Computed values

ordered Sn0.25Si0.25Ge0.5 in P3m1, no. 156, uniaxially strained by -1.5% along [1-100] by GFN1-xTB (tight binding) -> mean atomic volume 25.3 Å³ per atom
In2Ga2P2SbAs in Pm, no. 6, Pm atomic arrangement with 46% mixed pairs by DFT-PBEsol -> mean atomic volume 25.4 Å³ per atom
hafnium monosilicide (HfSi) in Cmmm, no. 65, Amm2 starting geometry by DFT-PBE -> mean atomic volume 17.7 Å³ per atom [experiment: HfSi (Pnma): volume = 16.97 Å³/atom (diffraction)]
ZrTaCN in P4/mmm, no. 123 by SevenNet-l3i5 (machine-learned potential) -> mean atomic volume 11.8 Å³ per atom
cubic perovskite BaMoO3, 10 GPa by PW91+U -> mean atomic volume 12.8 Å³ per atom
Fe4PtNi3 in C2/m, +1% biaxial strain in the (001) plane by EAM (force field) -> mean atomic volume 11.6 Å³ per atom
alpha-LiAlO2 in R-3m, +2.4% biaxial strain in the (0001) plane by rSCAN -> mean atomic volume 8.3 Å³ per atom [experiment: unstrained LiAlO2 (P41212): volume = 10.43 Å³/atom (345 K, diffraction)]
GeSi2O6 in C222 by CHGNet 0.3.0 (machine-learned potential) -> mean atomic volume 14.9 Å³ per atom